Calculated properties

Within PBEsol, a (1 1 0)-oriented surface of CoGaPtSc (F-43m) (d_slab = 4.3 Å) is found to have a density of states within about 0.2 eV of the Fermi level of 0.576 states/eV per atom and a largest spin moment on one atom of 0.000 μB.
Within HSE06, W_Zr (next to 12 Cr and 4 Zr) in AlCr₈Zr₃ (P3m1) (1 out of 9) is found to have a density of states within about 0.4 eV of the Fermi level of 0.655 states/eV per atom.
Within HISS, a (10-11)-oriented surface of Ag₆Pt₇ (R-3m) (d_slab = 9.0 Å) is found to have a calculated band gap of 0.0 eV.
Within r²SCAN+D3(BJ), a sheet of SiP (R3m) (1 layer) is found to have a mean electron mass of 0.24 electron masses.
The (100) surface of PdAu4In (C2/m) (17.4 Å film) was studied in r2SCAN, where its calculated band gap equals 0.0 eV.
As substituting for S (site 1 of 4) in hexagonal ZnIn2S4 (P-3m1) (1 in 24) was studied in rev-vdW-DF2 (remark: doubtful: the moment doesn't fit the electron count, so bands are partly filled on this k-mesh), where its net spin moment of the cell equals 0.778 μB and its largest spin moment on one atom equals 0.109 μB.
barium nickel trioxide (P6₃mc) was studied in PBEsol, where its lattice constant a equals 5.587 Å and its lattice constant c equals 4.791 Å. In experiments on BaNiO3 (P63mc), a = 5.631, c = 4.808 Å (diffraction).
barium copper tin selenide (Ama2) was studied in AM05 (remark: doubtful), where its calculated widest gap near the Fermi level equals 0.544 eV. In experiments on BaCu2SnSe4 (Ama2), the band gap is 1.72 eV (orthorhombic).
Within TPSS, neutral Vac_Ge (site 5 of 8) in Ge₈Si₃Sn (Pm) (24-atom supercell, elemental reference states) (remark: doubtful: it includes the strain energy of another functional's geometry) is found to have a defect formation energy of 1.1 eV.
Within r2SCAN, Ru_Co in C₂CoLa (Amm2) (1 out of 8) is found to have a substitution energy of 0.4 eV.
Within r2SCAN, a (100)-oriented film of GaMnPd₂ (film thickness ca. 8 Å, Miller indices {110} in the underlying tetragonal lattice, Cd substitution at the outermost Ga positions) (remark: doubtful) is found to have a density of states within about 0.2 eV of the Fermi level of 0.474 states/eV per atom and a spin polarisation near the Fermi level of -11.34 %.
Within r2SCAN, a (1 1 0)-oriented surface of InLa₂Zn (P4/mmm) (d_slab = 13.3 Å) is found to have a work function of 3.1 eV.
Within r2SCAN, a (0 1 0)-oriented surface of Na₂O₃U (C2/m) (d_slab = 15.3 Å) (remark: doubtful) is found to have a work function of 2.0 eV.
Cr_V in C₃TaVW (P3m1) (1 out of 4) was studied in WC (remark: doubtful: it includes the strain energy of another functional's geometry), where its substitution energy equals 1.4 eV.
Within PET-OMAD-S (machine-learned potential), neutral Nᵢ in vanadium aluminium carbide MAX phase (P6₃/mmc) (32-atom supercell, elemental reference states) is found to have a defect formation energy of -0.4 eV.
S_Se (site 1 of 3) in ordered CdSe₀.₇₅Te₀.₂₅ (Pc) (1 out of 12) was studied in r2SCAN, where its lattice constant a equals 8.427 Å, its lattice constant b equals 7.623 Å, its lattice constant c equals 8.422 Å, its mean distance from the doped site to its 4 nearest neighbours equals 2.576 Å and its change in volume per atom equals -0.783 %.
Cd₂Cl₆Mg (C2/m) was studied in HSEsol, where its calculated smallest direct gap equals 5.155 eV.
Within r2SCAN, Si_B (site 3 of 3) in AlAs₂B (Cm) (1 out of 8) is found to have a calculated widest gap near the Fermi level of 0.521 eV and a calculated gap between filled and empty levels of 0.000 eV.
Within evGW0@r²SCAN, ilmenite zinc tin trioxide is found to have a calculated widest gap near the Fermi level of 3.739 eV and a calculated gap between filled and empty levels of 3.739 eV. When it is measured, the optical gap is 3.7 eV (at an unstated temperature, by optical absorption).
Within PBEsol, B₄Co₂Fe₃Ni₃ (Cm) is found to have a volume of 9 Å³ per atom.
Within r2SCAN, Co₂SnY₂ (P2/m) is found to have a net moment of 0.4 μB per atom.
Be_B in BK₂LiO₃ (C2) (1 out of 4) was studied in PBEsol, where its net spin moment of the cell equals 1 μB and its largest spin moment on one atom equals 0.307 μB.
Within PET-MAD-S 1.6 (machine-learned potential), CsKMgPb (P2₁/m) is found to have a shear modulus (Hill average) of 5.33 GPa, a Young's modulus (Hill average) of 13.69 GPa and a Poisson's ratio (Hill average) of 0.283.
Pb4SnSe2Te3 (Imm2) was studied in HSE06, where its calculated smallest direct gap equals 0.707 eV.